DFT results

* trigonal Hg2Ta3Se6 [P-3m1]: r²SCAN+rVV10 formation enthalpy -0.76 eV per atom
* Ga2As2H2ICl [R3m]: HSE06+D3 formation enthalpy -0.40 eV per atom
* tetragonal Al2GeTe [I-42d]: HSE06+D3 formation enthalpy -0.20 eV per atom
* rhombohedral Ga3SiTe2 [R3m]: r²SCAN+D4 formation enthalpy -0.18 eV per atom
* rhombohedral Lu5Zr2TiN8 [R-3m]: r2SCAN formation enthalpy -2.00 eV per atom
* orthorhombic KNa5V2O2S6 [Pna2_1]: PBEsol formation enthalpy -1.37 eV per atom
* hexagonal W2Se3S [P-6m2]: HSE06+D3 formation enthalpy -0.70 eV per atom
* L12 FePd3 [Pm-3m]: r2SCAN formation enthalpy -0.15 eV per atom [expt.: formation enthalpy -63.99 kJ/mol, or -0.1658 eV/atom (high-temperature direct synthesis calorimetry)]
* YbVO4 [I41/amd]: r2SCAN formation enthalpy -3.08 eV per atom
* Ni2SbAs [Pmmn]: r2SCAN formation enthalpy -0.26 eV per atom
* monoclinic Ga5As5H5IBr4 [Cm]: r²SCAN+rVV10 formation enthalpy -0.40 eV per atom
* cubic Cs2NaAs3O9 [P2_13]: r2SCAN formation enthalpy -1.64 eV per atom
* orthorhombic Zn2PtO4 [Imma]: r2SCAN formation enthalpy -1.22 eV per atom
* HgIn2O2IBr2 [P-1]: r²SCAN+rVV10 formation enthalpy -1.16 eV per atom
* monoclinic Zr6TeS17 [Pm]: r²SCAN+rVV10 formation enthalpy -1.37 eV per atom
* tetragonal Ba16Ga8TaNb7O48 [I4mm]: r2SCAN formation enthalpy -2.94 eV per atom